| compound | space group | system | method | remark | result | expt. |
|---|---|---|---|---|---|---|
| orthorhombic PtSi | Pnma | - | PBEsol | doubtful: it includes the strain energy of another functional's geometry | heat of formation -0.73 eV atom⁻¹ | formation enthalpy -120 kJ/mol (298.15 K) |
| NiAs-type SnCu(10-10) surface | - | 7.1 Å slab | r2SCAN | - | work function φ 4.29 eV | - |
| Ti4Mn2BeOs | #123 | - | LDA | doubtful: it includes the strain energy of another functional's geometry | alloy formation enthalpy from the Fm-3m parent compounds Ti2MnOs and Ti2MnBe 17.00 meV atom⁻¹ | - |
| Au2Ag | Immm | neutral Ag vacancy, 27-atom cell, Ag-rich | PBE | doubtful: it includes the strain energy of another functional's geometry | formation enthalpy 0.77 eV | - |
| Si3GeN4O2 | #1 | - | HSE06 | - | computed energy band gap 5.88 eV | - |
| AlN | #216 | Fe incorporated on the Al sublattice (Fe_Al), 1 in every 27 substituted | PBEsol | - | net spin magnetic moment per cell 5 μB; highest spin moment of any atom 3.578 μB | - |
| L12 Ag3In | - | Au incorporated on the Ag sublattice (Au_Ag), 1 in every 24 substituted | r2SCAN | - | substitution energy E_sub -0.29 eV | - |
| Mn2IrCoGe2(11-20) surface | #187 | 4.1 Å slab | PBEsol | - | surface energy 1.72 J/m2 | - |